Computed values

HSE06 run on YNbO4 (I41/amd) finished: V/N = 14.5 Å^3/atom; vs measured: YNbO4 (C2/c): volume 12.22 Å³/atom (diffraction)
r2SCAN run on AgCu7 (P2/m) finished: V/N = 12.2 Å^3/atom